DFT results

Within SevenNet-0 (machine-learned potential), Cu1 Na5 Sb2 (#166) is found to have an elastic stiffness constant C44 of 0.35 GPa, a highest phonon frequency at q = 0 for the cell used in the calculation of 244.6 cm⁻¹ and an isotropic Poisson ratio (VRH) of 0.424.

Substitutional Zn on the Ga site (site 1 of 3) in Al1 Ga1 N2 (#8) (1/9 substitution) was studied in DFT (r2SCAN), where its theoretical widest DOS gap near the Fermi level E_F equals 3.311 eV and its theoretical HOMO-LUMO energy gap ΔE_HL equals 0.000 eV.

Within PET-MAD-S 1.6 (machine-learned potential), Hf1 Si2 Zr1 (#26) (remark: without LO-TO splitting) is found to have a highest-frequency Γ mode without LO–TO splitting of 402 cm⁻¹.

A neutral Pt self-interstitial in Pt2 S6 Sn1 (#164) (supercell size: 36 atoms) was studied in optB86b-vdW, where its theoretical widest DOS gap near the Fermi level E_F equals 0.203 eV and its theoretical HOMO-LUMO energy gap ΔE_HL equals 0.203 eV.

Within DFT-PBE, a (112̄0)-oriented surface of LiZnSb (lithium zinc antimonide) (#186) (thickness t = 4.3 Å) is found to have an EA of 3.20 eV.

Within PET-OMat-S (machine-learned potential), a (110)-oriented surface of Cr1 Ga2 Mn1 (#225) (thickness t = 8.2 Å) is found to have a surface formation energy of 1.18 J/m^2.

Within HSE06@PBE, a two-dimensional crystal of 2H-tungsten(IV) telluride (3L) is found to have a theoretical smallest direct gap of 1.439 eV.

A (100)-oriented surface of HfTiO₄ (hafnium titanate) (#5) (thickness t = 9.7 Å) was studied in DFT-PBEsol, where its surface formation energy equals 1.04 J/m^2.

Within DFT (r2SCAN), a (010)-oriented surface of Nb1 O8 Ta1 W2 (#35) (thickness t = 3.5 Å) (remark: doubtful: it includes the strain energy of another functional's geometry) is found to have a surface formation energy of 1.29 J/m^2.

Within WC, a (101)-oriented surface of ThCr2Si2-type SrCo₂P₂ (#139) (thickness t = 10.6 Å) is found to have an E_vac − E_F of 4.17 eV.

Within r2SCAN+rVV10, a two-dimensional crystal of In1 Nb2 S4 Sc1 Se4 (#8) (1 layer thick) is found to have an E_vac − E_F of 5.66 eV.

A two-dimensional crystal of 4H-cadmium diiodide (1 layer thick) was studied in PBEsol+D3(BJ), where its EA equals 3.92 eV.

A neutral C vacancy in SnCSi6 (R3m) (32-atom cell) was studied in DFT-PBE, where its near-Fermi-level density of states (DOS, window half-width ≈ 0.4 eV) equals 0.217 states/eV per atom.

Within DFT (r2SCAN), the (001) surface of Ni (Fm-3m) (5.3 Å film) is found to have a spin polarization near the Fermi level of -78.92 % and a highest spin magnetic moment among all atomic sites of 0.857 μB.

Within rev-vdW-DF2, Ge4 S1 Se1 Te2 (#6) is found to have an enthalpy of formation of -0.16 eV atom⁻¹.

A neutral S vacancy (site 1 of 8) in Cd1 Hg1 S8 Zn6 (#156) (relative to the pure elements, supercell of 48 atoms) was studied in DFT-PBEsol, where its defect formation energy equals 1.88 eV.

MgCuP (Pnma) was studied in DFT-PBEsol, where its lattice parameter a equals 6.471 Å, its b lattice parameter equals 3.821 Å and its lattice parameter c equals 7.056 Å. Measurements on MgCuP (Pnma) find a = 6.532, b = 3.835, c = 7.17 Å (X-ray diffraction, on the paper's own axes).

A (112̄0)-oriented surface of C2 Si1 Sn1 (#160) (thickness t = 5.0 Å) was studied in DFT-PBE, where its average nearest-neighbour interatomic distance equals 1.851 Å, its slab thickness between the outermost nuclei equals 3.692 Å and its shortest nearest-neighbor distance equals 1.598 Å.

Within PBE+D3(BJ), a (100)-oriented surface of As1 Ga6 P3 Sb2 (#5) (thickness t = 18.4 Å) is found to have a theoretical smallest direct gap of 0.816 eV.

The (010) surface of FeB-type TiSi (Pnma) (11.0 Å film) was studied in PET-OMat-S (machine-learned potential), where its surface formation energy equals 1.86 J/m^2.

Al1 Ru3 Sc4 (#229) was studied in PET-OMat-S (machine-learned potential), where its arithmetic mean of the Voigt and Reuss shear moduli equals 57.92 GPa, its isotropic Young's modulus in the Voigt–Reuss–Hill (VRH) scheme equals 150.0 GPa, its highest phonon frequency at q = 0 for the cell used in the calculation equals 372.2 cm⁻¹, its formation energy referenced to the Pm3̄m phases of ScRu and ScAl equals -39.03 meV per atom, its isotropic Poisson ratio (VRH) equals 0.295 and its longitudinal acoustic velocity (polycrystalline average) equals 5.673 km s⁻¹.

A (0001)-oriented surface of α-quartz germanium(IV) oxide (thickness t = 9.5 Å) was studied in HSE06@PBE, where its EA equals 4.20 eV.

A neutral Sc vacancy (site 1 of 2) in La1 O6 Sc2 Y1 (#146) (supercell size: 30 atoms) was studied in revPBE, where its total spin magnetic moment of the cell equals 3 μB and its highest spin magnetic moment among all atomic sites equals 0.534 μB.

A (100)-oriented surface of Al2 As1 B1 P2 (#44) (thickness t = 5.5 Å) was studied in PBE0@PBE, where its theoretical E_gap equals 1.59 eV.